First-principles data

Calculations on intermetallic MnPd2Sn (space group Fm-3m, #225) with HSE12s yield a calculated band-gap energy of 0.00 eV. Calculations on Cu3AsS4 (space group P-43m, #215) with revTPSS yield a calculated band-gap energy of 0.00 eV. As measured, Cu3AsS4 (phase not stated) has a band gap of 1.24 eV (298 K). With HSE, we obtain for corundum-type vanadium sesquioxide (+2% [11-20] uniaxial strain) (remark: doubtful) a calculated band-gap energy of 0.71 eV. In the lab, unstrained V2O3 (monoclinic, antiferromagnetic insulator, C2/c) shows a band gap of 0.75 eV (single crystal, optical conductivity). With HSE, we obtain for Li2InBS4 (space group I-4, #82) a calculated band-gap energy of 4.19 eV. With LDA, we obtain for Mg2Pt2ZnIn (space group P-4m2) (at 8 GPa) a calculated band-gap energy of 0.00 eV. Calculations on SrAg2GeS2Se2 (space group P1, #1) ((010) plane strained biaxially by -2%) with GW (G₀W₀@HSE06) yield a calculated band-gap energy of 1.41 eV. With LDA, we obtain for the barium lead telluride Ba2PbTe3 (space group P-3m1, #164) (+2% biaxial (0001) strain at constant perpendicular cell length) a calculated band-gap energy of 1.43 eV. Calculations on Ni2CoCuIn2 (space group P3m1) (on the lattice of Ni2AgCuIn2) with r²SCAN yield a calculated band-gap energy of 0.00 eV. With r²SCAN, we obtain for PbGeAs2 (space group P-4m2, #115) a calculated band-gap energy of 0.00 eV. Calculations on the zirconium vanadium germanide Zr2VGe6 (space group C222, #21) with HSEsol yield a calculated band-gap energy of 0.00 eV. Calculations on the gadolinium bismuth oxide Gd2BiO2 (space group I4/mmm, #139) ([001], [100] shear strain component = +4.5%) with GGA-PBEsol yield a calculated band-gap energy of 0.00 eV. With optB86b-vdW, we obtain for intermetallic TiCo7 (space group Fm-3m, #225) (remark: doubtful) a calculated band-gap energy of 0.00 eV. With B3PW91, we obtain for C14H10N2 (space group P2_1/c, #14) (under 1 GPa pressure) a calculated band-gap energy of 3.72 eV. Calculations on AlSiSb (space group P-3m1, #164) with BLYP yield a calculated band-gap energy of 0.00 eV. Calculations on the calcium magnesium titanium oxide CaMgTi4O10 (space group Amm2, #38) ([001] axis strained by +1%, remaining dimensions unchanged) with HSE yield a calculated band-gap energy of 4.66 eV. With HSE, we obtain for AgHg2InSe2S2 (space group Fmm2, #42) a calculated band-gap energy of 0.68 eV.